Computed values

compound & symmetry & system & observed & method & result \\
\hline
1:2 ordered perovskite Ba$_3$MgTa$_2$O$_9$ & - & - & static permittivity 24 (ceramic, at 10 GHz) & RPBE & static dielectric constant ε$_0$ 42.9 \\
Y3Ga5O12 & Ia-3d & - & bulk modulus 175 GPa (garnet, single crystal, from measured elastic constants, Brillouin scattering) & HSE06+D3 & bulk modulus B$_0$ 183 GPa \\
alpha-Al$_2$O$_3$ & - & structure from r2SCAN with the rVV10 vdW correction & electronic permittivity 3.1 (single crystal, 300 K) & r2SCAN & optical dielectric constant 3.05 \\
ε-Cu3Sn & Cmcm & - & a = 5.52, b = 47.79, c = 4.333 Å (293 K, diffraction, on the paper's own axes) & PBE+D3 & cell parameter a 5.447 Å; length of lattice vector b 47.596 Å; lattice constant c 4.268 Å \\